First-principles data

GGA-PBEsol gives oxygen substituting for nitrogen (next to 4 Hf and 2 Ti) in ordered Hf$_{0.5}$Zr$_{0.25}$Ti$_{0.25}$N (Pmmm, no. 47) (1 out of 16) a lattice constant a of 3.141 Å, a lattice constant b of 4.469 Å, a lattice constant c of 6.277 Å, a mean distance from the doped site to its 6 nearest neighbours of 2.311 Å and a change in volume per atom of 0.146 %.
GGA-PBEsol predicts that InGa$_4$AlP$_6$ (P1, no. 1) has a lattice constant a of 3.885 Å, a lattice constant b of 6.403 Å and a lattice constant c of 10.30 Å.
GGA-PBEsol gives lead substituting for vanadium in vanadium(III) oxyfluoride (R$\bar{3}$m, no. 166) (1 out of 8) a lattice constant a of 3.356 Å, a lattice constant c of 20.61 Å, a mean distance from the doped site to its 8 nearest neighbours of 2.475 Å and a change in volume per atom of 17.24 %.
GGA-PBEsol predicts that lead substituting for tin (8-fold site) in shandite Ni$_3$Sn$_2$S$_2$ (1 out of 8) has a lattice constant a of 5.458 Å, a lattice constant c of 13.04 Å, a mean distance from the doped site to its 8 nearest neighbours of 2.829 Å and a change in volume per atom of 1.370 %.
GGA-PBEsol predicts that Ba substituting for K in KTaO3 (Pm-3m) (14.3% Ba) has a lattice constant a of 4.001 Å, a mean distance from the doped site to its 12 nearest neighbours of 2.811 Å and a change in volume per atom of 1.046 %.
GGA-PBE gives a substitutional iron atom in fcc elemental silver (doped with 3.7% iron) a lattice constant a of 4.139 Å, a mean distance from the doped site to its 12 nearest neighbours of 2.893 Å and a change in volume per atom of -0.640 %.
PBE+D3(BJ) predicts that ordered InTe$_{0.5}$Se$_{0.5}$ (P1, no. 1) has a lattice constant a of 4.299 Å, a lattice constant b of 6.424 Å and a lattice constant c of 17.52 Å.
In the lab, TiS (P-6m2) shows a = 3.287, c = 3.21 Å (powder). In the lab, TiS (hexagonal, P63/mmc) shows a density of 4.46 g/cm³ (theoretical density). GGA-PBEsol gives titanium(II) sulfide (P$\bar{6}$m2, no. 187) a lattice constant a of 3.220 Å, a lattice constant c of 3.185 Å, a density of 4.641 g/cm³, a mean distance to the nearest neighbour of 2.448 Å and a shortest distance between two atoms of 2.448 Å.
GGA-PBE gives tantalum substituting for rhenium in ReMoO$_6$ (P4/nmm, no. 129) (1 out of 4) a lattice constant a of 5.324 Å, a lattice constant c of 8.009 Å, a mean distance from the doped site to its 6 nearest neighbours of 2.018 Å and a change in volume per atom of 3.300 %.
r²SCAN gives the point defect F<sub>O</sub> (next to 2 Ru) in Ba<sub>2</sub>HfO<sub>6</sub>Ru (P4/mmm) (16.7% F) (remark: not the ground state) a lattice constant a of 4.145 Å, a lattice constant c of 8.209 Å, a mean distance from the doped site to its 2 nearest neighbours of 2.101 Å and a change in volume per atom of 2.837 %.
GGA-PBEsol predicts that aluminum substituting for antimony in Pd$_2$InSb (P4/mmm, no. 123) (doped with 12.5% aluminum) has a lattice constant a of 4.649 Å, a lattice constant c of 3.304 Å, a mean distance from the doped site to its 8 nearest neighbours of 2.642 Å and a change in volume per atom of -1.319 %.
GGA-PBE predicts that ordered NiGe$_{0.5}$Si$_{0.5}$ (Pmn2$_1$, no. 31) has a lattice constant a of 3.394 Å, a lattice constant b of 5.341 Å, a lattice constant c of 5.728 Å, a density of 6.977 g/cm³, a mean distance to the nearest neighbour of 2.323 Å and a shortest distance between two atoms of 2.279 Å.
As measured, GaN (F-43m) has a = 4.5 Å (zincblende, 298 K) and a density of 6.095 g/cm³ (zincblende). GGA-PBEsol predicts that zinc-blende gallium(III) nitride (F$\bar{4}$3m, no. 216) has a lattice constant a of 4.498 Å, a density of 6.111 g/cm³, a mean distance to the nearest neighbour of 1.948 Å and a mean distance from Ga to its 4 nearest neighbours of 1.948 Å.
GGA-PBEsol gives C substituting for N in Hf3AlN (Cmcm) (1 in 6) a lattice constant a of 3.285 Å, a lattice constant b of 11.31 Å, a lattice constant c of 8.840 Å, a mean distance from the doped site to its 6 nearest neighbours of 2.244 Å and a change in volume per atom of 0.669 %.
r²SCAN predicts that ordered Ge$_{0.5}$Si$_2$Sn$_{0.5}$C$_2$ (Cm, no. 8) has a lattice constant a of 11.24 Å, a lattice constant b of 3.227 Å and a lattice constant c of 8.314 Å.
GGA-PBEsol predicts that MgFe$_2$SnO$_6$ (R3, no. 146) has a lattice constant a of 5.141 Å and a lattice constant c of 13.81 Å.